crystal  space group  case  functional  result  experiment
1T-niobium(IV) selenide  P-3m1  -1.2% uniaxial strain along [11-20]  HSE06+D3(BJ)  calculated band-gap energy 0.0 eV  unstrained NbSe2 (trigonal prismatic polymorph): band gap = 0 eV (a metal, no gap)
ordered GeSe0.75Te0.25  -  isolated sheet  HSE06  CBM effective mass 0.16 m_0  -
MoCu4  I4/m  -  vdW-DF2  formation energy 0.3 eV per atom  -
HfMo3Se2Te6  P3m1  -2.4% uniaxial strain along [0001]  r2SCAN+rVV10  volume 25 Å3/atom  -
RuCoCuAl  P4mm  -  PBEsol  length of lattice vector a 2.914 angstrom; c 5.678 angstrom; density 8.629 g/cm³; mean nearest-neighbor separation 2.475 angstrom; shortest Al–X distance (X in the first shell) 2.468 angstrom; maximum first-shell Al–neighbour separation r_max 3.004 angstrom  -
LiZrIrSi  F-43m  -  PBEsol  CBM effective mass 0.44 m_0  -
Mo2As3  C2/m  -0.8% biaxial strain in the (001) plane  LDA  electronic DOS in a window of about ±0.2 eV centered on the Fermi energy 0.413 states/eV per atom  -
Sr3Pd3Ga2Sn  Amm2  -  mBEEF  electronic DOS in a window of about ±0.4 eV centered on the Fermi energy 0.445 states/eV per atom  -
NaF5  I41/amd  -  PBEsol  CBM effective mass 0.47 m_0  -
Hf4S  Pm-3m  -  HSE06  electronic DOS in a window of about ±0.2 eV centered on the Fermi energy 0.422 states/eV per atom  -
Ni2Zn  Immm  -  HSE06  calculated band-gap energy 0.0 eV  -
C12H4I4O2S4  P-1  at 4.5 GPa  optPBE-vdW  volume 15 Å3/atom  C12H4I4O2S4 (P-1) at ambient pressure: volume = 17.76 Å³/atom (300 K, diffraction)